| Crystal | Space group | System | Method | Result | measured |
|---|---|---|---|---|---|
| rutile titanium dioxide (100) surface | - | film thickness 11.5 Å | PBEsol | ionization potential 7.7 eV | TiO2 (P42/mnm): ionisation energy 8.2 eV ((110) face) |
| MgZnO2 | P3m1 | (11-20) surface, 8.2 Å film | LDA | electron affinity 4.0 eV | - |